Formula; Space group; Case; Method; Remark; Result; expt.
trigonal YAlO₃; P3m1, No. 156; -; PBE+D3(BJ); -; "frequency of the lowest Γ-point optical mode (negative values denote imaginary frequencies) 137.1 cm-1; one-third of the trace of the high-frequency dielectric tensor 4.001; static refractive index n(0) averaged over directions 2.000; birefringence n∥ − n⊥ relative to the optic axis -0.083"; "YAlO3 (Pnma): size of the birefringence = 0.017 (single crystal, at 589 nm); YAlO3 (orthorhombic distorted perovskite (Pbnm), Pnma): electronic permittivity = 3.677 (single crystal, along a, 300 K, spectroscopic ellipsometry); YAlO3 (perovskite): refractive index = 1.94 (emission peak 347 nm)"
trigonal ordered Cd₀.₅Zn₀.₅S₀.₅Se₀.₅; P3m1, No. 156; +2% biaxial (0001) strain at constant perpendicular cell length; CHGNet 0.3.0 (machine-learned potential); -; "E_strain 7.027 meV atom⁻¹; average in-plane stress (tensile positive) 2.079 GPa"; -
ZrSnSe₄; -; free-standing 2D crystal, biaxially strained in plane by +1.2%; RPBE; -; near-Fermi-level density of states (DOS, window half-width ≈ 0.2 eV) 0.196 states/eV per atom; -
Bi4As; I4/mmm; -; DFT-PBE; without LO-TO splitting; maximum zone-center phonon frequency (no LO-TO splitting) 84 cm-1; -
hexagonal LaTeCl; P6₃mc, No. 186; -; PET-MAD-S 1.6+D3(BJ) (machine-learned potential); without LO-TO splitting; maximum zone-center phonon frequency (no LO-TO splitting) 182 cm-1; -
trigonal SnGe₂; P3m1, No. 156; -; DFT-PBE; -; calculated band gap Eg 0.0 eV; -
ordered GaSe₀.₅S₀.₅; -; free-standing 2D crystal, biaxially strained in plane by +2%; DFT-PBEsol; -; frequency of the lowest Γ-point optical mode (negative values denote imaginary frequencies) 60.40 cm-1; -
hexagonal CaGe₂; P6/mmm, No. 191; -; DFT-PBE; -; "near-Fermi-level density of states (DOS, window half-width ≈ 0.2 eV) 0.382 states/eV per atom; average electron speed at the Fermi level 7.884 10⁵ m/s"; -
Hf3ZrO8; P-4m2; -2.4% biaxial strain in the (001) plane; MS2; -; electron effective mass 1.04 m_0; -
orthorhombic Pb₂SnHfS₆; Amm2, No. 38; lattice fixed to that of Pb₂SnTiS₆; DFT-PBE; -; electron effective mass 0.89 m_0; -
rhombohedral YV₃O₆; R3, No. 146; -; r2SCAN+D3(BJ); -; "electronic density of states at the Fermi level N(EF) 0.578 states/eV per atom; spin polarisation in the vicinity of the Fermi level 100 %; largest atomic spin magnetic moment 1.620 μB"; -
monoclinic LaVAs₂Cl₂; Pm, No. 6; -; r2SCAN+rVV10; -; calculated band gap Eg 0.5 eV; -